First-principles data

rVV10 predicts that CClN [Imm2] has a volume of 20.8 Å³/atom. Experiment gives CClN (Pmmn) a volume of 21.63 Å³/atom (diffraction).
PET-MAD-S 1.6 (machine-learned potential) predicts that CuRb$_2$Po$_2$ [Ibam] (biaxially strained by +0.5% in the (001) plane) has a volume of 39.9 Å³/atom.
OFR2 predicts that La3CeCu2O8 [Amm2] (at 6 GPa) has a volume of 13.2 Å³/atom.
PET-OMAD-S (machine-learned potential) gives Bi$_3$La$_4$Te [Fmmm] a volume of 35.2 Å³/atom.
r2SCAN predicts that ordered Al$_{0.25}$Ga$_{0.75}$P [P3m1] has a volume of 20.3 Å³/atom.
HSE06 predicts that CrCo2 [Cmcm] (+2% biaxial strain in the (001) plane) has a volume of 10.3 Å³/atom.
LDA gives O [P4$_1$2$_1$2] a volume of 14.6 Å³/atom.
r2SCAN gives Mg$_2$N$_2$S [C2/m] a volume of 13.4 Å³/atom.
rVV10 predicts that CTe$_2$ [Pbcn] (under an applied pressure of 1 GPa) has a volume of 31.0 Å³/atom.
rVV10 predicts that S$_7$O$_6$F$_{30}$ [R$\bar{3}$] has a volume of 11.6 Å³/atom.
PET-OMat-S (machine-learned potential) predicts that In$_4$CuAg$_2$ [C2/m] has a volume of 22.1 Å³/atom.
PET-MAD-S 1.6 (machine-learned potential) gives NiCo$_2$NbSi$_5$ [P3m1] ([1$\bar{1}$00] axis strained uniaxially by +1.5%) a volume of 13.5 Å³/atom.
r2SCAN gives In$_3$VTi$_4$ [I4/mmm] ([100] axis strained uniaxially by +3%) a volume of 18.0 Å³/atom.
PBEsol gives rammelsbergite (NiAs2) [Pnnm] (+0.75% biaxial strain in the (001) plane) a volume of 16.2 Å³/atom. Experiment gives unstrained NiAs2 (Pnnm) a volume of 16.29 Å³/atom (diffraction).
HSE06 gives PbSi$_4$O$_9$ [C2] a volume of 11.1 Å³/atom.
rVV10 gives C$_7$H$_9$N [Fdd2] (under an applied pressure of 0.5 GPa) a volume of 8.6 Å³/atom. In experiments on C7H9N (Fdd2) at ambient pressure, the volume is 9.48 Å³/atom (120 K, diffraction).
r2SCAN predicts that Mg$_7$Se$_5$Te$_2$ [R3m] has a volume of 28.2 Å³/atom.
PBEsol gives PbScIO$_6$ [P312] a volume of 14.5 Å³/atom.
OFR2 predicts that InPd$_3$Sc$_4$ [R$\bar{3}$m] has a volume of 18.6 Å³/atom.
r2SCAN predicts that ordered RuGe$_{0.5}$Si$_{0.5}$ [P2$_1$] has a volume of 13.7 Å³/atom.
PBEsol gives InAl$_3$Ru$_2$Ag [Amm2] a volume of 15.3 Å³/atom.
PBEsol predicts that AlGa2N3 [Cmc21] (-4.5% uniaxial strain along [001]) has a volume of 10.8 Å³/atom.
N12 predicts that PbSe [R3m] has a volume of 35.4 Å³/atom. Experiment gives PbSe (Fm-3m) a volume of 28.45 Å³/atom (120 K, diffraction).
EAM (force field) predicts that Ni$_8$Pt$_3$Fe [P2/m] (biaxially strained by -1.5% in the (100) plane) has a volume of 11.4 Å³/atom.